rhombohedral Ge5Si9 (R3m) (+1.5% uniaxial strain along [0001]) was studied in GGA-PBE, where its mean lateral strain ε_lat equals -0.218 %.
Within GGA-PBEsol, tetragonal LiCo4PBi2 (P4/mmm) is found to have a largest local spin magnetic moment μ_spin of 0.094 μB.
tetragonal Nb3RuCN2 (I4mm) (at 6 GPa) was studied in AM05, where its D(E) averaged from about 0.2 eV below to about 0.2 eV above EF equals 0.551 states/eV per atom.
Within GGA-PBEsol, monoclinic In2GaAlN4 (Pm) (-1% uniaxial strain along [010]) is found to have an atomic volume of 13.1 Å^3/atom.
Within DFT-LDA, Fe5Co3Ni2 (P4/mmm) (remark: doubtful) is found to have a D(E) averaged from about 0.2 eV below to about 0.2 eV above EF of 1.193 states/eV per atom.
Within PBE+D3, orthorhombic strontium stannate (Pnma) is found to have an effective mass of electrons of 0.43 m₀.
trigonal Cu2PtNi (P3m1) was studied in SevenNet-0 (machine-learned potential), where its elastic stiffness constant C44 equals 46.21 GPa, its Hill-averaged Poisson ratio equals 0.359, its aggregate compressional wave velocity VP equals 4.450 km/s, its transverse sound velocity vt of the polycrystalline aggregate equals 2.087 km/s and its θD^el equals 298.8 K.
When unstrained BaS (Fm-3m) is measured, the static permittivity is 11.3. rock-salt BaS (Fm-3m) (+1.5% biaxial strain in the (001) plane) was studied in GGA-PBE, where its static dielectric constant κ equals 16.4.
Within Stillinger-Weber (force field), wurtzite CdSe (P63mc) is found to have a lowest zone-center optical phonon frequency (negative if imaginary) of 73.84 cm⁻¹.
Within HSE06@PBE, trigonal Na2BaMgP2O8 (P-3) (-1.5% biaxial strain in the (0001) plane) is found to have a theoretical band-gap energy of 6.93 eV.
Within GGA-PBEsol, monoclinic Ir2PtNiGe4 (Pm) is found to have a formation energy of -0.41 eV/atom.
A sheet of Zr4S5Se3 (+3.2% biaxial strain in its plane) was studied in DFT-LDA, where its EA equals 5.40 eV.
Experimentally, Si3N4 (P63/m) has a C33 of 600 GPa (β) and a C44 of 108 GPa (single crystal, Brillouin scattering). β-silicon nitride (P63/m) (started as P63) was studied in GGA-PBE, where its elastic stiffness constant C33 equals 523.1 GPa, its elastic stiffness constant C44 equals 100.2 GPa and its energy difference ΔE with respect to the P63/m phase equals -0.02 meV/atom.
monoclinic CuMn2BiTe4 (Cm) (+1.5% biaxial strain in the (010) plane) was studied in GGA-PBE, where its maximum first-shell Bi–neighbour separation r_max equals 3.149 Å and its εzz (z normal to the (010) plane) equals -1.750 %.
orthorhombic Sr3Ru2SnO9 (Cmmm) (+1.5% biaxial strain in the (001) plane, other dimensions held) was studied in GGA-PBE (remark: doubtful), where its E_strain equals 6.506 meV/atom.
Within PET-OMat-S (machine-learned potential), orthorhombic AlCoPtNi (Pmmm) (-1% uniaxial strain along [001]) is found to have an E_strain of 0.507 meV/atom and a uniaxial stress σ (positive in tension) of -1.274 GPa.
orthorhombic ordered Cd0.5Zn0.5O (Pmc21) (+0.5% uniaxial strain along [100]) was studied in GGA-PBE, where its maximum first-shell Cd–neighbour separation r_max equals 2.255 Å and its mean lateral strain ε_lat equals -0.176 %.
Within PET-OMat-S (machine-learned potential), Hf3Ti5N8 (P2/m) (+1% biaxial strain in the (001) plane) is found to have an atomic volume of 10.6 Å^3/atom.
Within GGA-PBEsol, a sheet of Cd2In2O5 is found to have an EA of 6.81 eV.
Within TPSS, a sheet of PbI2 (lead iodide) (+2% biaxial strain in its plane) is found to have an E_strain of 2.489 meV/atom and an average in-plane stress σ2D (+ tensile, − compressive) of 0.313 N/m.
Al3Ti2 (R-3m) was studied in EAM (force field), where its lowest zone-center optical phonon frequency (negative if imaginary) equals 54.64 cm⁻¹.
Within DFT-LDA, hexagonal Fe2Si (diiron silicide) (P63/mmc) (on the lattice of Fe2Ge) is found to have a D(E) averaged from about 0.2 eV below to about 0.2 eV above EF of 0.984 states/eV per atom, a near-EF spin polarization of -39.97 % and a largest local spin magnetic moment μ_spin of 2.431 μB.
Within GGA-PBE, L12 Ni3Pt (Pm-3m) is found to have a bulk modulus K of 204 GPa.
monoclinic Ga2TiO5 (C2/c) (-0.8% uniaxial strain along [010]) was studied in optB88-vdW, where its E_strain equals 0.373 meV/atom and its uniaxial stress σ (positive in tension) equals -1.520 GPa.
hexagonal WS2 (tungsten disulfide) (P63/mmc) (+1% biaxial strain in the (0001) plane, other dimensions held) was studied in GFN1-xTB (tight binding), where its E_strain equals 2.541 meV/atom and its average in-plane stress (σxx + σyy)/2 (tensile > 0) equals 2.348 GPa.
Experiment gives Sb (R-3m) a volume of 30.20 Å³/atom (diffraction). Within rSCAN, cubic Sb (antimony) (Im-3m) is found to have an atomic volume of 26.9 Å^3/atom.
Within GGA-PBEsol, TlGaBi2 (P4/mmm) (+2% biaxial strain in the (001) plane, other dimensions held) is found to have an average in-plane stress (σxx + σyy)/2 (tensile > 0) of 1.989 GPa.
h-boron nitride (-2.4% uniaxial strain along [1-100], other dimensions held) was studied in rVV10, where its E_strain equals 14.65 meV/atom and its uniaxial stress σ (positive in tension) equals -21.75 GPa.
hexagonal TiMo2N3 (P-6m2) was studied in GGA-PBEsol, where its atomic volume equals 9.7 Å^3/atom.
Within PET-OMAD-S (machine-learned potential), monoclinic ordered AlP0.75As0.25 (Cm) is found to have a lowest zone-center optical phonon frequency (negative if imaginary) of 82.79 cm⁻¹.
Within GFN1-xTB (tight binding), a sheet of PbSe (lead selenide) (-1.2% biaxial strain in its plane) is found to have an E_strain of 3.862 meV/atom and an average in-plane stress σ2D (+ tensile, − compressive) of -1.239 N/m.
monoclinic Ni3Sn2Sb2 (C2/m) was studied in PET-OMat-S (machine-learned potential), where its formation energy equals -0.20 eV/atom.